{"compound": "rhombohedral CaMnO6Si2", "space_group": "R-3", "method": "GGA-PBEsol", "Debye temperature from elastic constants [K]": 455.9}
{"compound": "hexagonal Hf2N2Se", "space_group": "P63/mmc", "method": "PET-OMat-S (machine-learned potential)", "Debye temperature from elastic constants [K]": 366.1}
{"compound": "orthorhombic Ga5NP4", "space_group": "Imm2", "method": "PET-MAD-S 1.6 (machine-learned potential)", "Debye temperature from elastic constants [K]": 454.6}
{"compound": "hexagonal CuSbSr", "space_group": "P-6m2", "experimental value": "CuSbSr (P63/mmc): Debye temperature 279 K (polycrystal, from elastic constants, from room-temperature ultrasonic sound velocities)", "method": "DFT-LDA", "Debye temperature from elastic constants [K]": 277.7}
{"compound": "Ra2LaPO6", "space_group": "Fm-3m", "method": "GGA-PBEsol", "Debye temperature from elastic constants [K]": 403.6}
{"compound": "monoclinic Cd4SSe2Te", "space_group": "Cm", "method": "Stillinger-Weber (force field)", "Debye temperature from elastic constants [K]": 247.6}
{"compound": "monoclinic CGe3O8", "space_group": "C2", "method": "r2SCAN meta-GGA", "Debye temperature from elastic constants [K]": 326.1}
{"compound": "hexagonal SW", "space_group": "P-6m2", "method": "GGA-PBEsol", "Debye temperature from elastic constants [K]": 336.4}
{"compound": "monoclinic Nb2O8SrTi", "space_group": "C2/m", "method": "HSE12s", "Debye temperature from elastic constants [K]": 379.6}
{"compound": "trigonal InLiP", "space_group": "P-3m1", "method": "GGA-PBEsol", "Debye temperature from elastic constants [K]": 341.6}
{"compound": "Ba2CN2Cl2", "space_group": "C2/m", "method": "GGA-PBEsol", "Debye temperature from elastic constants [K]": 211.3}
{"compound": "rhombohedral P2TiY", "space_group": "R-3m", "method": "GGA-PBEsol", "Debye temperature from elastic constants [K]": 498.9}
{"compound": "rhombohedral EuSeSnTe", "space_group": "R-3m", "method": "GGA-PBEsol", "Debye temperature from elastic constants [K]": 206.7}
{"compound": "rhombohedral BaPdSi2", "space_group": "R-3m", "method": "GGA-PBEsol", "Debye temperature from elastic constants [K]": 271.3}
{"compound": "monoclinic HfNb2O8Sr", "space_group": "C2/m", "method": "GGA-PBEsol", "Debye temperature from elastic constants [K]": 304.7}
{"compound": "Ti2VSi3", "space_group": "Amm2", "method": "HSE06 hybrid DFT", "Debye temperature from elastic constants [K]": 632.2}